According to MACE-MPA-0 (machine-learned potential), RhCo (R-3m) has a cell volume per atom of 13.0 Å³ per atom.

According to MACE-MPA-0 (machine-learned potential), L10 MnGa (P4/mmm) has a cell volume per atom of 13.8 Å³ per atom.

According to GFN1-xTB (tight binding), AlGaP2 (Cm) has a cell volume per atom of 21.9 Å³ per atom.

At the PBEsol level, In5P2As2Sb (I-4m2) shows a cell volume per atom of 28.3 Å³ per atom.

In experiments on GeSe (Pnma), the volume is 22.57 Å³/atom (diffraction). According to LDA, α-germanium selenide has a cell volume per atom of 21.3 Å³ per atom.

At the SevenNet-l3i5 (machine-learned potential) level, CoPtSi4 (R-3m) shows a cell volume per atom of 14.2 Å³ per atom.

At the r2SCAN level, Hf2Sn2Te3SSe4 (P1) shows a cell volume per atom of 35.5 Å³ per atom.

In experiments on PbSe (Fm-3m), the volume is 28.67 Å³/atom (298 K, diffraction). According to rev-vdW-DF2, PbSe (Cmcm) has a cell volume per atom of 28.7 Å³ per atom.